DFT (r2SCAN) gives VMoCr2C2 (Pm) an incompressibility of 284 GPa.

DFT (r2SCAN) gives BeCaO2 (I-42d) an incompressibility of 138 GPa.

r2SCAN+D3(BJ) predicts that CS2 (P42/mnm) has an incompressibility of 6 GPa.

When SiO2 (amorphous, fused quartz) is measured, the bulk modulus is 36.5 GPa. DFT-PBEsol gives SiO2 (C2/m) an incompressibility of 239 GPa.

SevenNet-0 (machine-learned potential) gives Ta2AlWN2 (P21/m) an incompressibility of 225 GPa.

MACE-MPA-0 (machine-learned potential) predicts that TiAu2 (P6/mmm) has an incompressibility of 144 GPa.

DFT (r2SCAN) predicts that BaZnHgGa2 (Imm2) has an incompressibility of 50 GPa.

PET-OMat-S (machine-learned potential) predicts that Ti4CrPt3 (P4/mmm) has an incompressibility of 175 GPa.

PET-OMat-S (machine-learned potential) predicts that CdPb4Se5 (I4/mmm) (on the lattice of CdSn4Se5) has an incompressibility of 57 GPa.

SevenNet-l3i5 (machine-learned potential) gives NbRuCo (P63/mmc) an incompressibility of 226 GPa.

EAM (force field) predicts that CoNiCu (I4mm) has an incompressibility of 157 GPa.

PET-MAD-S 1.6+D3(BJ) (machine-learned potential) gives RbPbBi (P63mc) an incompressibility of 21 GPa.

PET-OMat-S (machine-learned potential) predicts that Sc4Pd2AgIn (R-3m) has an incompressibility of 88 GPa.

PET-MAD-S 1.6 (machine-learned potential) predicts that Ba2Ga3Al4Ge (P-4m2) has an incompressibility of 52 GPa.

In the lab, AgLa (Pm-3m) shows a bulk modulus of 48.9 GPa (270 K, from measured elastic constants). DFT (r2SCAN) gives CsCl-type AgLa (Pm-3m) an incompressibility of 55 GPa.

PET-OMat-S (machine-learned potential) predicts that CeAsSb (P4/nmm) has an incompressibility of 71 GPa.